First-principles data

A neutral vacancy on the Te sublattice (next to 4 Sr and 2 Y) in YSr4Te5 (I4/m, No. 87) (supercell of 30 atoms) was studied in WC, where its density of states N(E) averaged over approximately E_F ± 0.4 eV equals 0.394 states/eV per atom.

In experiments on La2Mn2O3Se2 (I4/mmm), the ordered moment is 4.5 μB (tetragonal layered, for Mn, neutron powder diffraction). La2Mn2O3Se2 (I4/mmm) was studied in WC (remark: not the ground state), where its density of states N(E) averaged over approximately E_F ± 0.2 eV equals 0.433 states/eV per atom, its spin polarisation near the Fermi level equals -3.36 % and its maximum site-projected spin moment equals 3.928 μ_B.

Within PBEsol, a (10-10) slab of Eu2PBr (R-3m, No. 166) (slab thickness = 3.6 Å) is found to have an average nearest-neighbour interatomic distance of 2.859 Å, a vertical distance between the film's topmost and bottommost nuclei of 6.197 Å and a minimum nearest-neighbour distance of 2.718 Å.

The (001) surface of Co2Ag2Cu (C2/m) (16.6 Å film) was studied in HSE06, where its vacuum work function equals 4.04 eV.

Pt replacing Rh (site 1 of 3) in Rh3Ir3Sc2B4 (P2/m, No. 10) (1 in every 6 substituted) was studied in SOGGA11, where its ΔE_sub equals 0.11 eV.

AlIn2As3 (Cmc21, No. 36) was studied in HSE06, where its calculated E_gap equals 1.10 eV.

I substituting for Te in Cu2HgGeSe2Te2 (C2) (1 in 8) was studied in HSE06, where its density of states N(E) averaged over approximately E_F ± 0.4 eV equals 0.103 states/eV per atom.

Within r2SCAN, a thin (110)-oriented layer of SnPd5 (roughly 9 Å in thickness, a {111} face of the cubic parent, outermost palladium substituted with nickel) (remark: doubtful) is found to have a vacuum work function of 4.60 eV.